Calculated properties

- Ti<sub>4</sub>Ta<sub>4</sub>CrMo (P-1), (001) in-plane biaxial strain of -2.4%: GGA-PBEsol volume 15.8 Å³ per atom
- Al4N3P (P3m1): LDA volume 12.1 Å³ per atom
- RhPt (P4/nmm): MACE-MPA-0 (machine-learned potential) volume 14.9 Å³ per atom
- Hg<sub>3</sub>Cd<sub>3</sub>SeTe<sub>5</sub> (P3m1): r2SCAN+D4+SOC volume 33.8 Å³ per atom
- LuPb (Cmcm): LDA volume 25.9 Å³ per atom
- Be<sub>2</sub>SnGeAs<sub>4</sub> (I-4), (001) in-plane biaxial strain of +2%: HSE volume 21.4 Å³ per atom
- BeAl<sub>2</sub>Te<sub>3</sub>Se (P1): GGA-PBEsol volume 26.6 Å³ per atom
- PtB (Cmcm): HISS volume 10.5 Å³ per atom; vs observed: PtB (P63/mmc): volume 9.91 Å³/atom (diffraction)
- TaAgCu<sub>4</sub> (F-43m): r²SCAN volume 13.2 Å³ per atom
- ZnPS<sub>3</sub> (C2/m): PET-MAD-S 1.6+D3(BJ) (machine-learned potential) volume 19.6 Å³ per atom
- YTi<sub>2</sub>Ru<sub>3</sub> (P4/mmm): GGA-PBEsol volume 15.6 Å³ per atom
- TiWSe<sub>2</sub>Te<sub>2</sub> (P3m1): r2SCAN+rVV10 volume 24.0 Å³ per atom
- Mo<sub>2</sub>P<sub>3</sub> (P-6m2), (0001) in-plane biaxial strain of +2.25%: OFR2 volume 16.0 Å³ per atom
- HfSnS<sub>4</sub> (P-3m1): rev-vdW-DF2 volume 22.4 Å³ per atom
- ScBiO<sub>3</sub> (Cc): GGA-PBEsol volume 13.5 Å³ per atom; vs observed: ScBiO3 (C2): volume 13.73 Å³/atom (diffraction)
- RbLiZnS2 (C2/c), +4.5% biaxial strain in the (100) plane: r²SCAN volume 23.2 Å³ per atom